{"compound": "HfFe4Ag", "space_group": "F-43m", "method": "PBEsol+DMFT", "calculated E_gap [eV]": 0.0}
{"compound": "Sr3CaHg4O8", "space_group": "Pm", "method": "PBEsol", "calculated E_gap [eV]": 0.5}
{"compound": "FeS", "space_group": "P-6m2", "system": "at 3 GPa", "measured": "FeS (hexagonal troilite, P-62c) at ambient pressure: band gap = 0.04 eV", "method": "HSE06", "remark": "not the ground state", "calculated E_gap [eV]": 0.0}
{"compound": "TaAl3", "space_group": "Fm-3m", "measured": "TaAl3 (I4/mmm): band gap = 0 eV (metallic, no gap)", "method": "HSE06", "calculated E_gap [eV]": 0.0}
{"compound": "Pb2ZrSnO6", "space_group": "P4/mmm", "method": "DD-r2SCANH", "calculated E_gap [eV]": 3.9}
{"compound": "ordered BaHf0.75Ti0.25O3", "space_group": "Amm2", "method": "HSE06", "calculated E_gap [eV]": 4.3}
{"compound": "MnH12TeO9", "space_group": "R3", "system": "at 3 GPa", "method": "DSH", "calculated E_gap [eV]": 7.7}
{"compound": "HfIrSn", "space_group": "P-62m", "method": "LAK", "calculated E_gap [eV]": 0.0}
{"compound": "Co3PtCu3", "space_group": "R3m", "method": "PBEsol+DMFT", "calculated E_gap [eV]": 0.0}
{"compound": "W2Ta2C3", "space_group": "C2/m", "method": "r2SCAN+rVV10", "calculated E_gap [eV]": 0.0}
{"compound": "RbBiH6", "space_group": "Pmmm", "system": "at 2.5 GPa", "method": "optB88-vdW", "calculated E_gap [eV]": 0.0}
{"compound": "ordered Hf0.25Zr0.75Sb0.5P0.5", "space_group": "P3m1", "system": "-1.5% biaxial strain in the (10-10) plane", "method": "HSE12s+SOC", "calculated E_gap [eV]": 0.0}
{"compound": "Pb2Cd2ZnSe5", "space_group": "Cm", "method": "PBEsol", "calculated E_gap [eV]": 1.1}
{"compound": "LiAg2SbSe4", "space_group": "P-42m", "method": "DD-r2SCANH", "calculated E_gap [eV]": 2.1}
{"compound": "ordered Sc0.2Al0.4Ga0.4N", "space_group": "I-4m2", "system": "-0.5% biaxial strain in the (001) plane", "method": "mTASK", "calculated E_gap [eV]": 3.7}
{"compound": "CdO", "space_group": "P6_3mc", "measured": "CdO (Fm-3m): optical gap = 2.2 eV", "method": "HSE06", "calculated E_gap [eV]": 1.0}